First-principles data

formula, space group, case, method, result, measured
corundum-type indium(III) sulfide, -, "(11-20) biaxial strain, ε = -1%", HSE06, computed smallest direct gap 1.743 eV; strain energy 1.675 meV/atom; mean biaxial stress (tension positive) -1.224 GPa, "unstrained In2S3 (β, I41/amd): smallest direct gap 2.03 eV (300 K, optical)"
GeSi2, No. 164, -, HSE12, computed smallest direct gap 2.191 eV, -
Li2InGaTe4, No. 82, pressure: 8 GPa, HSE06, computed smallest direct gap 2.791 eV, -
tetragonal zircon BVO, -, "(001) biaxial strain, ε = +2.25%", PBEsol, computed smallest direct gap 2.746 eV, -
ordered Cd0.5Zn0.5Se, No. 160, "(0001) biaxial strain, ε = +2%", r2SCAN, computed smallest direct gap 1.191 eV, "unstrained Cd0.5Zn0.5Se (alloy, F-43m): band gap 2.1 eV (experimental value quoted from Adachi's 2009 compilation)"
stannous oxide, No. 31, -, GLLB-SC, computed smallest direct gap 3.132 eV, SnO (P4/nmm): smallest direct gap 2.5 eV
CsPbO6I, No. 149, pressure: 10 GPa, revPBE0, computed smallest direct gap 4.215 eV, -
lithium gallium sulfide, No. 122, -, MS2, computed smallest direct gap 3.633 eV, LiGaS2 (Pna21): band gap 4.15 eV
NaBaSeF, No. 129, in the NaBaTeF lattice, r2SCAN, computed smallest direct gap 2.842 eV, -
Rh2O3(II)-type gallium(III) oxide, -, +2% [001] uniaxial strain, HSE06, computed smallest direct gap 4.317 eV; strain energy 3.250 meV/atom; longitudinal stress in uniaxial tension (+) or compression (−) 5.431 GPa, "unstrained Ga2O3 (β, monoclinic, C2/m): smallest direct gap 4.76 eV"
nitrogen dioxide, No. 204, pressure: 3 GPa, HSE06+D3, computed smallest direct gap 4.487 eV, -
Rb3CuI2, No. 71, "(001) biaxial strain, ε = +1.5%", SG4, computed smallest direct gap 2.373 eV, -